First-principles data

According to DFT-PBE, a neutral v_C center (next to 2 Si and 2 Sn) in ordered Sn0.2Si0.8C in Imm2, orthorhombic (30-atom host supercell) (remark: doubtful: the moment doesn't fit the electron count, so bands are partly filled on this k-mesh) has a net spin moment of the cell of 1.858 μB and a largest spin moment on one atom of 0.171 μB.
According to PBE+D3(BJ), the (001) surface of AuIn4 in Ccce (9.6 Å film) has a work function of 3.8 eV.
According to r2SCAN+D4, a sheet of gamma-InSe in R3m (2 layers) has an electron affinity of 4.5 eV. In the lab, InSe (layered, R3m) shows an electron affinity of 4.45 eV (few layers).
According to DFT-PBE, Al2BP3 in Pm, monoclinic has a hole mass (harmonic mean over directions) of 0.336 m_e.
At the DFT-PBEsol level, a (100)-oriented surface of β-elemental tin in I41/amd, tetragonal (17.3 Å thick film) shows a density of states within about 0.2 eV of the Fermi level of 0.482 states/eV per atom.
At the DFT-PBE level, Fe2CoNi in P4/mmm, tetragonal shows a magnetic moment of 1.8 μB per atom.
At the r2SCAN+SOC level, Ge substituting for Sb in Al2PSb in P-4m2 (1 in 8) shows a calculated widest gap near the Fermi level of 0.529 eV and a calculated gap between filled and empty levels of 0.000 eV.
At the HSE06@PBE level, the (010) surface of Ta2O5 in Pmmn (13.0 Å film) shows a calculated smallest direct gap of 3.813 eV. Experiment gives bulk Ta2O5 (Amm2) a band gap of 4.0 eV (powder, diffuse reflectance).
At the r2SCAN+D4 level, the (11-20) surface of wurtzite MgTe in P63mc (13.8 Å film) shows an electron affinity of 2.9 eV.
At the PET-OMAD-S (machine-learned potential) level, a neutral Si vacancy (7-fold site) in Al8C3Si3 in P-1 (28-atom cell, from the pure elements) shows a formation energy of 0.4 eV.
According to DFT-PBE, N substituting for O (site 3 of 8) in SiO2 in C2 (6.25% N) has a net spin moment of the cell of 1 μB.
According to DFT-PBEsol, KBa3 in P63/mmc has a density of states within about 0.4 eV of the Fermi level of 1.565 states/eV per atom.
According to DFT-PBE, a neutral Cl vacancy in vacancy-ordered double perovskite Rb2PtCl6 in Fm-3m (36-atom cell) has a net spin moment of the cell of 1 μB and a largest spin moment on one atom of 0.545 μB.
At the SCAN level, a (10-10)-oriented surface of aluminium nitride (10.8 Å thick film) shows a calculated band gap of 3.1 eV. As measured, bulk AlN (adamantine, P63mc) has a band gap of 6.2 eV (300 K).
At the PET-OMat-S (machine-learned potential) level, a neutral Zr vacancy (site 3 of 3) in Zr5C2N3 in R-3m (40-atom cell, from the pure elements) shows a formation energy of 3.6 eV.
According to PBE+D3(BJ), the (110) surface of MgO in Fm-3m (16.4 Å film) has an electron affinity of 2.6 eV. Experimentally, MgO (Fm-3m) has an electron affinity of 1 eV.